NiPtPd$_8$Bi$_2$ (C2/m, no. 12) (at 4.5 GPa) was studied in HSE06, where its calculated band gap equals 0.00 eV.
Within HSE06+D3(BJ), TiO$_2$ (anatase) is found to have a calculated band gap of 3.70 eV. Experimentally, it has a band gap of 3.2 eV (anatase).
Within HSE06, ZnAsInS$_4$ (Imma, no. 74) is found to have a calculated band gap of 1.72 eV.
Ca3La3Rh3PdPt2 (C2) was studied in HISS, where its calculated band gap equals 0.00 eV.
Within HSE06, Pt$_2$Cu$_2$InSn (I4mm, no. 107) is found to have a calculated band gap of 0.00 eV.
Within PBEsol, InAl$_4$NAs$_4$ (R3m, no. 160) is found to have a calculated band gap of 0.00 eV.
Within B3PW91, Y2PdZnO6 (R-3) is found to have a calculated band gap of 3.63 eV.
InGa$_5$Se$_5$S (Cm, no. 8) was studied in LDA, where its calculated band gap equals 0.70 eV.
Al$_3$InS$_6$ (Cm, no. 8) (+3% biaxial strain in the (001) plane) was studied in SCAN+rVV10, where its calculated band gap equals 3.03 eV.
Within AM05, Mn4Fe2GeSi (P-4m2) (at 16 GPa) (remark: doubtful) is found to have a calculated band gap of 0.00 eV.
GaAlAs$_2$ (R-3m, no. 166) was studied in LDA, where its calculated band gap equals 0.00 eV.
Within HSE06, thortveitite-type Co$_2$P$_2$O$_7$ is found to have a calculated band gap of 4.45 eV.